DFT results

Compound  Space group  Case  expt.  Functional  Remark  Result
LuCoMnO4  R3m, No. 160  under biaxial strain of -1.5% in the (0001) plane  -  WC  doubtful  density of states N(E) averaged over approximately EF ± 0.2 eV 0.296 states/eV per atom; spin polarization near the Fermi level -76.47 %
platinum diarsenide  Pnnm, No. 58  -  PtAs2 (Pa-3): formation enthalpy = -176 kJ/mol, or -0.607 eV per atom (give or take 0.051, at 298 K, from decomposition pressures by torsion effusion)  DFT-PBEsol  -  enthalpy of formation -0.49 eV atom⁻¹